Computed values

Within PBEsol, trigonal BiZnHgBr in P3m1, trigonal is found to have a N(E) within ~0.2 eV of E_F of 0.190 states/eV per atom and an average band velocity magnitude at E_F of 3.509 10⁵ m/s.
Within PBE, orthorhombic AlGa2PAs2 in Imm2, orthorhombic (under biaxial strain of +0.5% in the (001) plane) (remark: doubtful) is found to have a static k value of 13.9.
Within PBE, monoclinic SnZrS2Se2 in Cm, monoclinic (under biaxial strain of -1.2% in the (100) plane) is found to have a N(E) within ~0.2 eV of E_F of 0.141 states/eV per atom.
Within HSE06@PBE, SnSiO4 in Cmmm (-0.75% biaxial strain in the (001) plane) is found to have a theoretical VBM–CBM gap of 3.79 eV.
Within r2SCAN, rhombohedral SnHfZnMgO6 in R3, rhombohedral ([0001] axis strained uniaxially by -1.2%) is found to have a strain energy E_s of 1.204 meV per atom and a tension-positive uniaxial stress of -2.588 GPa.
rhombohedral InLiPCl in R3m, rhombohedral was studied in PBE+D3(BJ), where its a-axis lattice constant equals 4.031 Å, its c equals 18.97 Å, its theoretical density equals 3.511 g/cm³, its ⟨d_NN⟩ equals 2.473 Å, its smallest first-neighbour distance of chlorine equals 2.469 Å and its maximum first-shell bond length around chlorine equals 2.469 Å.
Within SevenNet-0 (machine-learned potential), NbMoGa10 in R-3 is found to have a min. optical phonon freq. at Γ (imag. as negative) of 40.28 cm-1.
AgInS2 in P3m1 was studied in RPBE, where its V/N equals 27.0 A^3/atom. As measured, AgInS2 (R-3m) has a volume of 19.76 Å³/atom (diffraction).
Within PBEsol, IrO2 in P42/mnm is found to have an E_f of -0.88 eV per atom. In the lab, it shows a formation enthalpy of -242 kJ/mol.
RhCo3 in Pm-3m was studied in PBE, where its elastic Debye temperature θ_D equals 451.0 K.
orthorhombic AlGa2As3 in Imm2, orthorhombic (under biaxial strain of -1% in the (001) plane) was studied in revPBE, where its harmonic average of the effective mass of holes over crystal directions equals 0.149 m0.
Within PBEsol, orthorhombic PdPtNb2Si2 in Pmn21, orthorhombic (under biaxial strain of +3% in the (001) plane) is found to have an a-axis lattice constant of 3.897 Å, a b lattice parameter of 6.590 Å, a c of 7.206 Å, a theoretical density of 9.753 g/cm³, a ⟨d_NN⟩ of 2.478 Å and a smallest first-neighbour distance of niobium of 2.648 Å.